Simulation summary

According to DFT (PBEsol), chalcopyrite SnCdAs₂ (space group I-42d, no. 122) (-1.5% (100) biaxial strain, out-of-plane dimension fixed) has a wavenumber of the lowest-lying optical phonon at the Brillouin zone centre (negative if imaginary) of 34.32 1/cm.

At the DFT (r2SCAN) level, HfWGa (space group Imma) shows a ρ(300 K) of 30 μΩ-cm.

At the hybrid DFT (HSE06) level, orthorhombic Pd₂Co₂Sr₃BaN₂ (space group Fmmm, no. 69) (under biaxial strain of -0.5% in the (010) plane) shows a volume of 21 Å3/atom.

According to DFT-LDA, trigonal Zn₂Ag₂CaBa (space group P-3m1, no. 164) has a density of states N(E) averaged over approximately EF ± 0.2 eV of 0.606 states/eV per atom.

At the TASK level, CuAl3As2Se2 (space group P-4m2) (remark: doubtful) shows a CBM effective mass of 0.42 m₀.

According to DFT (r2SCAN), tetragonal OsCeSi₃ (space group I4mm, no. 107) has a formation energy per atom of -0.7 eV/atom.

At the DFT-LDA level, trigonal SnLi₂F₆ (space group P-31m, no. 162) shows a formation energy per atom of -3.0 eV/atom.

Experiment gives unstrained GaAs (F-43m) a volume of 22.59 Å³/atom (diffraction). According to r2SCAN50, SC16 GaAs (space group Pa-3) (+1% uniaxial strain along [001]) has a volume of 21 Å3/atom.

According to PET-OMat-S+D3(BJ) (machine-learned potential), TiBr2 (space group R3m) has a wavenumber of the lowest-lying optical phonon at the Brillouin zone centre (negative if imaginary) of 119.5 1/cm.

According to DFT (PBEsol), orthorhombic RhIrCa (space group Imma, no. 74) has a density of states N(E) averaged over approximately EF ± 0.2 eV of 0.950 states/eV per atom, a GH of 65.60 GPa, a Young's modulus (Voigt–Reuss–Hill average) of 173.5 GPa, an intraband plasma frequency ωp (isotropic average) of 4.066 eV, a directionally averaged resistivity–mean free path product of 12.56 10⁻¹⁶ Ω m² and a Poisson's ratio (Hill) of 0.323.

At the hybrid DFT (HSE06) level, NaAgCdGeSe4 (space group I-4) (+1% uniaxial strain along [100]) (remark: without LO-TO splitting) shows an ω_max(Γ) of 280 1/cm.

According to hybrid DFT (HSE06), CaAuZn2Sn (space group I4mm) has a density of states N(E) averaged over approximately EF ± 0.2 eV of 0.336 states/eV per atom.

In the lab, HgTe0.8Se0.2 (alloy, zincblende, F-43m) shows a thermal conductivity of 0.66 W/(m K) (polycrystal, 293 K, lattice part). According to DFT (PBEsol), tetragonal Hg₅SeTe₄ (space group I-4m2, no. 119) (remark: doubtful: two programs disagree under PBEsol) has a κl,avg (300 K) of 0.817 W/mK, a 300 K lattice thermal conductivity (LTC) transverse to the c axis of 0.862 W/mK and a directionally averaged lattice thermal conductivity at 300 K without isotope scattering of 0.819 W/mK.

At the r2SCAN+D4 level, tetragonal NaKSe (space group P4/nmm, no. 129) shows a formation energy per atom of -1.3 eV/atom.

Experimentally, unstrained Al2Au (Fm-3m) has a band gap of 0 eV (a metal, no gap). According to HSEsol+SOC, purple plague (Al₂Au) (under biaxial strain of -1.5% in the (111) plane) has a calculated Eg of 0.0 eV.

According to DFT (r2SCAN), hexagonal Sn₄GaZnCo₆ (space group P6/mmm, no. 191) (remark: doubtful; without LO-TO splitting) has an ω_max(Γ) of 294 1/cm.

At the DFT (PBEsol) level, monoclinic CoV (space group P2₁/m, no. 11) shows a wavenumber of the lowest-lying optical phonon at the Brillouin zone centre (negative if imaginary) of 125.1 1/cm.

At the BEEF-vdW level, tetragonal Hf₂Si (space group I4/mcm, no. 140) (under biaxial strain of -1.2% in the (001) plane) shows a calculated Eg of 0.0 eV.

According to DFT (PBEsol), orthorhombic FeNbW (space group Imma, no. 74) has a wavenumber of the lowest-lying optical phonon at the Brillouin zone centre (negative if imaginary) of 30.81 1/cm.

According to DFT (PBEsol), rhombohedral HgMgS₂ (space group R-3m, no. 166) has a static relative permittivity of 9.

According to r2SCAN+SOC, BaCdBiBr (space group R-3m) has a formation energy per atom of -1.3 eV/atom.

At the DFT (r2SCAN) level, tetragonal Al₄Ga₃La (space group P4/mmm, no. 123) shows a density of states N(E) averaged over approximately EF ± 0.2 eV of 0.351 states/eV per atom.

At the vdW-DF3-opt1 level, cubic AgZnScY (space group F-43m, no. 216) shows a density of states N(E) averaged over approximately EF ± 0.2 eV of 0.948 states/eV per atom and an average band velocity magnitude at EF of 3.281 10⁵ m/s.

According to DFT (PBEsol), trigonal B₂Al₂P₃As (space group P3m1, no. 156) has a wavenumber of the lowest-lying optical phonon at the Brillouin zone centre (negative if imaginary) of 78.39 1/cm.

According to DFT (r2SCAN), Cu2InGaSe4 (space group I-42m) has a volume of 23 Å3/atom.

According to DFT (PBEsol), monoclinic CdAu₂SiSe₂Te₂ (space group C2, no. 5) has a CBM effective mass of 0.20 m₀.

At the DFT-LDA level, orthorhombic GaRuSc (space group Imma, no. 74) shows a density of states N(E) averaged over approximately EF ± 0.2 eV of 0.707 states/eV per atom.

At the SOGGA level, L12 CoNi₃ (space group Pm-3m, no. 221) (+2.4% (001) biaxial strain, out-of-plane dimension fixed) shows a wavenumber of the lowest-lying optical phonon at the Brillouin zone centre (negative if imaginary) of 188.3 1/cm.

According to revTPSS, cubic RhNaCs₂Cl₆ (space group Fm-3m, no. 225) (remark: doubtful: it includes the strain energy of another functional's geometry) has a formation energy per atom of -1.5 eV/atom.

According to rev-vdW-DF2, Ta2NbWMo2 (space group Cmmm) has a density of states N(E) averaged over approximately EF ± 0.2 eV of 0.645 states/eV per atom.

According to DFT (r2SCAN), hexagonal ZnPd₅ (space group P-62m, no. 189) has a unit-cell parameter a of 4.751 Å, a c lattice constant of 4.511 Å, a crystal density of 11.25 g/cm3 and an average distance from each atom to its closest neighbor of 2.727 Å.

At the hybrid DFT (HSE06) level, tetragonal Na₂K₂SeTe (space group P4mm, no. 99) shows a calculated Eg of 2.7 eV.